Computed values

Compound  Symmetry  System  Method  Average volume per atom [Å3/atom]  measured
ZrRuFeSi  Imm2  -  AM05  14  -
rhombohedral MnCo4Ga3  No. 166  -1.2% biaxial strain in the (0001) plane  SevenNet-0 (machine-learned potential)  12  -
rhombohedral SbP3  No. 146  -  DFT-PBEsol  22  -
Pd3S2  R32  -  PET-MAD-S 1.6 (machine-learned potential)  17  -
orthorhombic ordered CaPd2Si0.5Ge0.5As  No. 38  -  DFT-PBEsol  18  -
rhombohedral In4GaAs2Bi3  No. 160  -  PET-OMat-S (machine-learned potential)  35  -
orthorhombic Ag2InSn3  No. 42  -  hybrid DFT (HSE06)  24  -
cubic Ni4N  -  -2.4% biaxial strain in the (001) plane  PET-OMat-S (machine-learned potential)  10  -
orthorhombic CoB  No. 62  -1.5% biaxial strain in the (010) plane  TM  7  unstrained CoB (Pnma): volume = 7.86 Å³/atom (diffraction)
SrCaAuAg  F-43m  -  PET-OMat-S (machine-learned potential)  27  -
orthorhombic Rb2NbSeBr3F2  No. 42  -  mBEEF  31  -
tetragonal CaIrSn3  No. 107  -  DFT-PBEsol  25  -
monoclinic ordered Sr0.5Ca1.5NBr  No. 6  -  DFT-PBEsol  21  -
cubic YAg4In  No. 216  -  SevenNet-l3i5 (machine-learned potential)  21  -
orthorhombic Zr5Mo  No. 65  -  DFT (r2SCAN)  22  -
tetragonal YSc2InN4  No. 123  +1% biaxial strain in the (001) plane  SOGGA  13  -
cubic MgTaIr2  No. 225  -  DFT (r2SCAN)  16  -
tetragonal ordered Li3Sb0.5As0.5  No. 123  -  PET-OMat-S+D3(BJ) (machine-learned potential)  15  -
RbScSbH  P3m1  -  DFT (r2SCAN)  31  -
monoclinic HfNb2TaC4  No. 10  -  TM  11  -
tetragonal ordered Cs0.5Rb1.5N3I  No. 75  -  rMS-RPBEl  32  -
WCu3  P63/mmc  -  hybrid DFT (HSE06)  13  -
kesterite BeCu2SnS4  -  -  SevenNet-0 (machine-learned potential)  19  -
orthorhombic Li2ZnBr2Cl2  No. 35  -  PET-OMAD-S+D3(BJ) (machine-learned potential)  23  -